{"formula": "Ni₂PtRuSi₄Zr₂", "sg": "C222, No. 21", "xc": "WC", "remark": "doubtful: it includes the strain energy of another functional's geometry", "energy relative to the composition-weighted average of ZrRuNiSi₂ and ZrPtNiSi₂ in their I-4m2 forms [meV atom⁻¹]": -8.977}
{"formula": "Li₂NbO₆Ta", "sg": "R3, No. 146", "case": "titanium at the niobium position, substitution level 1/4", "xc": "PBEsol", "total spin magnetic moment of the cell [μ_B]": 1, "maximum atom-resolved spin moment [μ_B]": 0.100}
{"formula": "WSSe", "sg": "P3m1", "case": "sheet, 3 layers", "xc": "PBE+D3(BJ)", "remark": "doubtful", "EA [eV]": 3.92}
{"formula": "AgAl₃", "sg": "C2/m, No. 12", "case": "(001) slab, 14.4 Å slab", "xc": "PBEsol", "mean nearest-neighbor separation [Å]": 2.741, "z_max − z_min of the slab's atomic positions [Å]": 13.17, "minimum nearest-neighbour distance [Å]": 2.662}
{"formula": "Mo₃S₅Se₃W", "sg": "Pm, No. 6", "case": "neutral molybdenum vacancy (next to 4 S and 2 Se), 24-site supercell, all Δμ = 0 relative to the elemental phases", "xc": "LDA", "remark": "doubtful: it includes the strain energy of another functional's geometry", "ΔE_f [eV]": 5.96}
{"formula": "Al₂Ga", "sg": "C2/m, No. 12", "case": "(100) slab, 7.0 Å slab", "xc": "PBE", "remark": "doubtful: it includes the strain energy of another functional's geometry", "γ_surf [J/m²]": 0.57}
{"formula": "CGeSiSn", "sg": "P3m1, No. 156", "xc": "SevenNet-0 (machine-learned potential)", "cell volume per atom [A^3/atom]": 18.8}
{"formula": "HfSn2", "case": "(0001) film, about 13 Å thick", "xc": "vdW-DF-C09", "DOS near E_F (about ±0.2 eV) [states/eV per atom]": 0.559}
{"formula": "CsI", "sg": "Fm-3m, No. 225", "case": "neutral cesium vacancy, supercell of 32 atoms", "xc": "PBEsol", "mean outward relaxation of the nearest neighbours around the defect [Å]": 0.141, "maximum host-atom displacement [Å]": 0.141}
{"formula": "lautite (AsCuS)", "sg": "Pnma, No. 62", "case": "(010) slab, 7.7 Å slab", "xc": "PBE", "work function Φ [eV]": 4.99}
{"formula": "InSbTe₃", "sg": "R3m, No. 160", "case": "atomically thin sheet, 2 layers thick", "xc": "PBE+D3(BJ)", "remark": "doubtful", "work function Φ [eV]": 5.09}
{"formula": "NbO₃Pb", "sg": "Pm-3m, No. 221", "case": "aluminum at the lead position, substitution level 1/8", "xc": "r2SCAN", "remark": "doubtful", "substitution energy E_sub [eV]": 0.50}
{"formula": "MgO₂Zn", "sg": "Pmc2₁, No. 26", "case": "(010) slab, 5.6 Å slab", "xc": "HSE06@PBE", "computed energy gap [eV]": 3.80, "measured": "MgO2Zn (alloy, P63mc): band gap 4.5 eV (film)"}
{"formula": "Cd₃HgTe₄", "sg": "P-43m, No. 215", "xc": "PET-MAD-S 1.6 (machine-learned potential)", "Debye temperature from elastic wave velocities [K]": 117.9}
{"formula": "AsBeLi", "sg": "P4/nmm, No. 129", "case": "(100) slab, 11.3 Å slab", "xc": "AM05", "ionization energy [eV]": 4.13}
{"formula": "Pt2Cu3", "sg": "R-3m", "case": "(10-11) surface, 6.9 Å film", "xc": "PBE", "remark": "doubtful: it includes the strain energy of another functional's geometry", "γ_surf [J/m²]": 2.03}
{"formula": "K2PdC2", "sg": "P-3m1", "case": "neutral H interstitial, 30-atom cell", "xc": "PBE", "total spin magnetic moment of the cell [μ_B]": 1, "maximum atom-resolved spin moment [μ_B]": 0.286}
{"formula": "Ga3PBi2", "sg": "Imm2", "case": "(100) surface, 8.5 Å film", "xc": "LDA", "remark": "doubtful: it includes the strain energy of another functional's geometry", "γ_surf [J/m²]": 0.54}
{"formula": "cubic CTa", "xc": "PBE", "remark": "doubtful", "DOS near E_F (about ±0.4 eV) [states/eV per atom]": 0.318}
{"formula": "1T-SSeSn", "case": "atomically thin sheet, 2 layers thick", "xc": "LDA", "remark": "doubtful", "ionization energy [eV]": 6.05}
{"formula": "FeNiSe₂", "sg": "P-3m1, No. 164", "case": "(11-20) slab, 5.4 Å slab", "xc": "optB86b-vdW", "remark": "doubtful", "DOS near E_F (about ±0.2 eV) [states/eV per atom]": 1.175}
{"formula": "CdZnSSe", "sg": "P3m1", "xc": "PBE", "computed energy gap [eV]": 1.08, "measured": "Cd0.5Zn0.5S0.5Se0.5 (wurtzite, P63mc): band gap 2.43 eV (film, 300 K, optical transmission)"}
{"formula": "GeSe₄Sn", "sg": "P-3m1, No. 164", "case": "neutral selenium vacancy (next to 3 Sn), 24-site supercell, all Δμ = 0 relative to the elemental phases", "xc": "MACE-MPA-0 (machine-learned potential)", "remark": "doubtful: it includes the strain energy of another functional's geometry", "ΔE_f [eV]": 1.01}
{"formula": "Pt2GeSi", "sg": "Pmn21", "xc": "PBE", "lattice parameter a [Å]": 3.653, "lattice parameter b [Å]": 5.807, "lattice constant c [Å]": 6.078, "density [g cm⁻³]": 12.64, "mean nearest-neighbor separation [Å]": 2.482, "minimum nearest-neighbour distance [Å]": 2.439}
{"formula": "CMoN₂Ti₂", "sg": "P-6m2, No. 187", "xc": "PBEsol", "lattice parameter a [Å]": 2.882, "lattice constant c [Å]": 8.266}
{"formula": "ZrTaIr2Si2", "sg": "Pmn21", "case": "(100) surface, 5.8 Å film", "xc": "PBE", "γ_surf [J/m²]": 2.60}
{"formula": "Ga2AlSb3", "sg": "I-4m2", "case": "Zn substituting for Ga, under -1% of biaxial strain in the (001) plane, 1 in 10", "xc": "SCAN", "remark": "doubtful: it includes the strain energy of another functional's geometry", "substitution energy E_sub [eV]": 0.36}
{"formula": "Ba₂BrF₂I", "sg": "P4mm, No. 99", "xc": "r2SCAN", "mean clamped-ion dielectric constant": 3.230, "isotropically averaged refractive index n(λ → ∞)": 1.797, "birefringence Δn (n_e − n_o)": -0.036}
{"formula": "L10 CoPt", "sg": "P4/mmm", "case": "(110) surface, 9.4 Å film", "xc": "PBEsol", "net magnetization [Bohr magnetons per atom]": 1.18}
{"formula": "beta-N₄Sn₃", "case": "(0001) slab, 3.4 Å slab", "xc": "r2SCAN", "mean nearest-neighbor separation [Å]": 2.013, "z_max − z_min of the slab's atomic positions [Å]": 3.030, "minimum nearest-neighbour distance [Å]": 1.999}
{"formula": "C₂HfSi", "sg": "P3m1, No. 156", "case": "(11-20) slab, 6.7 Å slab", "xc": "PBEsol", "ionization energy [eV]": 3.82}
{"formula": "CdIn₄MgO₈", "sg": "F-43m, No. 216", "xc": "PBEsol", "cell volume per atom [A^3/atom]": 13.6}